DFT results

crystal & space group & system & lab value & functional & result \\
\hline
orthorhombic tridymite (SiO2) & C2221 & -3% uniaxial strain along [001] & unstrained SiO2 (C2221): volume 15.08 Å³/atom (diffraction) & MACE-MPA-0 (machine-learned potential) & average volume per atom 15 Å³/atom \\
GaIr$_2$Zn & P4/mmm, #123 & - & - & optB86b-vdW & DOS near E$_F$ (about ±0.2 eV) 0.223 states/eV per atom \\